With r²SCAN, we obtain for BaCaSn2Te4 (P2/m) a reciprocal of the direction-averaged inverse hole effective mass of 0.264 mₑ.
With r2SCAN+rVV10, we obtain for CrCdAlF6 (P312) (on the lattice of CrCdInF6) a computed electronic band gap of 2.35 eV.
Calculations on Cu$_3$TaS$_3$Te (R3m, rhombohedral) with r²SCAN (remark: without LO-TO splitting) yield a maximum zone-center phonon frequency (no LO-TO splitting) of 417 cm⁻¹.
With GGA-PBEsol, we obtain for MgGeP2O8 (C2/m) (+1% uniaxial strain along [001]) a minimum optical phonon frequency ω$_{min}$ at the Γ point (imaginary modes negative) of 137.1 cm⁻¹, an average electronic part of the relative permittivity of 3.107 and a directionally averaged long-wavelength refractive index of 1.763.
Calculations on ordered Hg$_{0.6}$Zn$_{0.4}$Te (Imm2, orthorhombic) with HSE yield a computed electronic band gap of 0.69 eV.
Calculations on the scandium iridium boride ScIr$_3$B$_2$ (P6/mmm, hexagonal) with r²SCAN yield a mean atomic volume of 12.8 Å³ per atom.
Calculations on the barium bismuth oxide BaBiO$_3$ (R3, rhombohedral) with HSE yield a computed direct gap E$_g$,dir of 3.023 eV.
With GGA-PBEsol, we obtain for rocksalt RbCl a VRH Poisson's ratio of 0.284, a polycrystalline longitudinal sound velocity of 3.124 km/s, a polycrystalline transverse sound velocity of 1.716 km/s and a Debye temperature from elastic wave velocities of 174.0 K. As measured, it has a Poisson's ratio of 0.299 (rock salt, 298 K, Hill average from single-crystal stiffnesses, ultrasonic pulse), a longitudinal speed of sound of 3.093 km/s (NaCl structure, polycrystal, derived from elastic constants and density, VRH average), a transverse speed of sound of 1.66 km/s (at 298 K) and a Debye temperature of 165 K (calorimetric, limit T to 0 K).